Q: What does r²SCAN give for PrIn4Te5 (R-3m)?
A: The average volume per atom is 33 Å³/atom.

Q: What does PBE give for HfCoGa (Pnma, orthorhombic)?
A: The average volume per atom is 15 Å³/atom.

Q: What does r²SCAN give for NaMn$_{2}$AsSe (P3m1, trigonal)?
A: The average volume per atom is 22 Å³/atom.

Task: estimate the PBE result for beta-B$_{2}$O$_{3}$ (Cmc2$_{1}$, orthorhombic).
Answer: average volume per atom 8 Å³/atom
When B2O3 (P3121) is measured, the volume is 9.05 Å³/atom (diffraction).

Q: What does PBE give for K$_{2}$CrCl$_{4}$ (Pbam, orthorhombic)?
A: The average volume per atom is 28 Å³/atom.

Task: estimate the r²SCAN result for pyrite IrO$_{2}$.
Answer: average volume per atom 10 Å³/atom
Measurements on IrO2 (P42/mnm) find a volume of 10.68 Å³/atom (diffraction).

Q: What does r2SCAN+rVV10 give for Sr2LaI7 (P21/m)?
A: The average volume per atom is 45 Å³/atom.

Task: estimate the PBE result for BaVO2N (Cmc21).
Answer: average volume per atom 17 Å³/atom

Task: estimate the r²SCAN result for PaNi2B2 (I4/mmm).
Answer: average volume per atom 12 Å³/atom

Q: What does r²SCAN give for MnRhP (P4/nmm)?
A: The average volume per atom is 14 Å³/atom.

Task: estimate the HSEsol result for AgAlGeSe$_{4}$ (I-4, tetragonal).
Answer: average volume per atom 24 Å³/atom

Q: What does r²SCAN give for ScPtCu (Pnma, orthorhombic)?
A: The average volume per atom is 17 Å³/atom.

Task: estimate the HSEsol result for NaCd2AlS4 (I-4).
Answer: average volume per atom 24 Å³/atom

Task: estimate the r²SCAN result for UCo$_{2}$B$_{2}$ (I4/mmm, tetragonal) (NSP calculation).
Answer: average volume per atom 11 Å³/atom

Q: What does r²SCAN give for K3NaMgTeO6 (C2)?
A: The average volume per atom is 14 Å³/atom.

Q: What does PBE give for Na$_{5}$CuO$_{2}$S (P4/mmm, tetragonal)?
A: The average volume per atom is 19 Å³/atom.
In experiments on it, the volume is 18.84 Å³/atom (diffraction).

Q: What does PBE give for Sc2CoNiGa2 (P21/m) (no spin)?
A: The average volume per atom is 16 Å³/atom.

Q: What does PBEsol give for C15 CaNi$_{2}$ (Fd-3m, cubic)?
A: The average volume per atom is 15 Å³/atom.

Task: estimate the r2SCAN+U result for NaNi$_{2}$O$_{4}$ (P2$_{1}$/m, monoclinic).
Answer: average volume per atom 11 Å³/atom

Task: estimate the r2SCAN+D4 result for Si4H9Cl5 (P1).
Answer: average volume per atom 19 Å³/atom

Q: What does r2SCAN+rVV10 give for AuF$_{3}$ (Cmcm, orthorhombic)?
A: The average volume per atom is 18 Å³/atom.

Task: estimate the HSE06 result for LiBePO$_{4}$ (Pc, monoclinic).
Answer: average volume per atom 10 Å³/atom

Q: What does PBE give for Zr3N4 (I-43d)?
A: The average volume per atom is 16 Å³/atom.

Task: estimate the r²SCAN result for LuNiAs (P63/mmc).
Answer: average volume per atom 17 Å³/atom